Computed values

Compound & Symmetry & Theory & Formation enthalpy [eV/atom] & experiment \\
\hline
D022 Al$_{3}$V & I4/mmm, No. 139 & DFT (PBE) & -0.29 & formation enthalpy -111 kJ/mol (at 298 K, by calorimetry) \\
Ag$_{2}$Y & I4/mmm, No. 139 & DFT (PBE) & -0.35 & formation enthalpy -79.8 kJ/mol (high-temperature direct synthesis calorimetry) \\